First-principles data

Calculations on Na2Li4Ac2BiSb3 [Cm, #8] with DFT (PBEsol) yield a volume per atom of 25.5 Å³ per atom.
Calculations on Hg2ZnSTe2 [I-4m2, #119] with DFT-LDA yield a volume per atom of 28.1 Å³ per atom.
With PET-OMat-S (machine-learned potential), we obtain for Fe8Zn [I4/mmm] a volume per atom of 11.7 Å³ per atom.
Calculations on PtCo2CuRuAl5 [Cm] with DFT (PBEsol) yield a volume per atom of 13.8 Å³ per atom.
Calculations on Pd2Si [P63/mmc, #194] (at p = 20 GPa) with PET-OMAD-S (machine-learned potential) yield a volume per atom of 12.7 Å³ per atom. Experimentally, Pd2Si (P-62m) at ambient pressure has a volume of 13.94 Å³/atom (diffraction).
Calculations on MgZn5Se6 [P-62m, #189] with SG4 yield a volume per atom of 22.3 Å³ per atom.
With r2SCAN meta-GGA, we obtain for L12 Pt3Al (ε_biax = +2% in the (111) plane) a volume per atom of 15.1 Å³ per atom.
With PET-OMat-S (machine-learned potential), we obtain for V6RuCo [Pm-3, #200] a volume per atom of 13.1 Å³ per atom.
Calculations on SrGeBr6 [R-3m, #166] with DFT (PBEsol) yield a volume per atom of 35.7 Å³ per atom.
With r2SCAN meta-GGA, we obtain for V6CrRu [P4/mmm, #123] a volume per atom of 12.9 Å³ per atom.
Calculations on Rb2TiWN4 [I-4] with HISS+SOC yield a volume per atom of 18.3 Å³ per atom.
With r2SCAN meta-GGA, we obtain for MnCo8Pt2Pd [Amm2, #38] a volume per atom of 12.4 Å³ per atom.